Simulation summary

Compound & Symmetry & System & Functional & Remark & Result & lab value \\
\hline
Al1 Mg2 O8 Sc3 & R-3m, #166 & - & PET-MAD-S 1.6 (machine-learned potential) & - & V/N 11.3 A^3/atom & - \\
Ag1 Cl6 Cs2 Y1 & Fm-3m, #225 & in the unit cell of Cs2AgSbCl6 & WC & - & calculated band gap E_g 3.61 eV & - \\
half-Heusler LiAlGe & - & - & GGA-PBEsol & - & K_0 60 GPa & - \\
H4 Sn1 & I-43m, #217 & - & HSE06+D3 & - & V/N 17.7 A^3/atom & - \\
Cs3 F1 O4 Te1 & P-43m, #215 & - & PBEsol+D4 & - & ΔH_f -1.73 eV/atom & - \\
As2 Ba1 Nb1 Rh1 & I-4m2, #119 & - & GGA-PBEsol & - & V/N 21.9 A^3/atom & - \\
Al2 In3 Zr3 & P-62m, #189 & - & HSE & - & calculated band gap E_g 0.00 eV & - \\
Ag1 Ti1 Zr2 & P4/mmm, #123 & in the unit cell of Zr2TiCu & GGA-PBEsol & - & frequency of the lowest Γ-point optical mode (negative values denote imaginary frequencies) 118.7 cm-1 & - \\
rock-salt ScS & - & under uniaxial strain of +1.2% in the [110] direction & r²SCAN & - & V/N 17.7 A^3/atom & unstrained ScS (Fm-3m): volume 17.23 Å³/atom (diffraction) \\
V4Se5S3 & Cm & - & vdW-DF2 & - & average DOS within approximately ±0.4 eV of the Fermi level 0.631 states/eV per atom; spin polarisation near the Fermi level 62.79 %; maximum spin magnetic moment on a single atom 1.241 μ_B; ΔE_mix vs. R-3m VSe2 and R-3m VS2 -7.645 meV per atom & - \\
ordered Sr0.25Ca0.75Sb2 & Cm, #8 & - & r²SCAN & - & average DOS within approximately ±0.4 eV of the Fermi level 0.267 states/eV per atom; VRH shear modulus G 20.85 GPa; modulus of elasticity (Hill average) 52.28 GPa; highest zone-center phonon frequency of the computed cell 187.8 cm-1; ΔE_mix vs. P21/m SrSb2 and P21/m CaSb2 4.962 meV per atom; ν_H 0.254 & - \\
Pd2 Rb4 S3 Se1 & Cm, #8 & - & r²SCAN & - & highest zone-center phonon frequency of the computed cell 308.6 cm-1; ΔE_mix vs. Immm Rb2PdS2 and Immm Rb2PdSe2 4.107 meV per atom & - \\
Cu1 Mg2 Zr1 & I4/mmm, #139 & - & EAM (force field) & - & c44 52.95 GPa; ν_H 0.340; v_L (polycrystal) 5.218 km/s; polycrystalline shear wave velocity 2.572 km/s; θ_D from elastic constants 322.8 K & - \\
As1 Cd1 Cl6 Tl1 & P312, #149 & - & GGA-PBEsol & - & frequency of the lowest Γ-point optical mode (negative values denote imaginary frequencies) 32.28 cm-1; average high-frequency dielectric constant 4.014; isotropically averaged refractive index n(λ → ∞) 2.003; optical birefringence (extraordinary minus ordinary) -0.075 & - \\
In3 Pd2 & P-3m1, #164 & (0001)-plane biaxial strain: -0.8% & SCAN & doubtful: the k-mesh, or the interpolation on it, may be too coarse & total energy per atom referenced to zero strain 1.819 meV per atom; mean in-plane stress (negative in compression) -1.751 GPa & - \\
InAlP2 & R3m & +3% biaxial strain in the (11-20) plane, other dimensions held & M11 & - & calculated min. direct gap 6.452 eV & In0.5Al0.5P (zincblende random alloy, F-43m): smallest direct gap 2.6 eV (film, low-temperature optical absorption) \\